{"compound": "MgTiN2", "space_group": "I41/amd", "method": "LDA", "calculated energy gap [eV]": 0.00}
{"compound": "Sn2CdBr6", "space_group": "P-31m", "system": "on the lattice of Pb2CdBr6", "method": "HSEsol", "calculated energy gap [eV]": 2.88}
{"compound": "tetragonal Cs2NbBr4I2", "space_group": "No. 139", "method": "PBEsol+DMFT", "maximum long-time d-shell magnetic moment in the paramagnetic phase [Bohr magnetons]": 0.964, "maximum equal-time d-shell moment [Bohr magnetons]": 1.691}
{"compound": "CaAgTeF", "space_group": "P4/nmm", "method": "PET-MAD-S 1.6 (machine-learned potential)", "compression modulus [GPa]": 58}
{"compound": "tetragonal Li2CN2", "space_group": "No. 139", "system": "+1% biaxial strain in the (001) plane", "method": "PBEsol", "remark": "without LO-TO splitting", "top zone-centre optical mode [cm^-1]": 2065, "experimental value": "unstrained Li2CN2 (I4/mmm): highest zone-centre phonon 2035 cm⁻¹ (powder, diffuse-reflectance FTIR)"}
{"compound": "orthorhombic Cu2SnSe2Te", "space_group": "No. 44", "method": "r2SCAN", "density ρ [g/cm³]": 5.892, "mean nearest-neighbour distance [angstrom]": 2.470, "unit-cell parameter a [angstrom]": 4.164, "lattice constant b [angstrom]": 12.31, "cell length c [angstrom]": 5.842, "avg. NN distance at the Se site (4 neighbors) [angstrom]": 2.460}
{"compound": "rhombohedral Zn2Hg2SSe3", "space_group": "No. 160", "method": "Stillinger-Weber (force field)", "single-crystal elastic constant C44 [GPa]": 23.11, "polycrystalline Poisson's ratio ν (Hill average)": 0.329, "aggregate compressional wave velocity VP [km s⁻¹]": 3.827, "polycrystalline shear wave velocity [km s⁻¹]": 1.933, "Debye temperature ΘD from the average sound velocity [K]": 222.0}
{"compound": "MgScNO", "space_group": "Pbcm", "method": "PBEsol", "calculated energy gap [eV]": 1.41}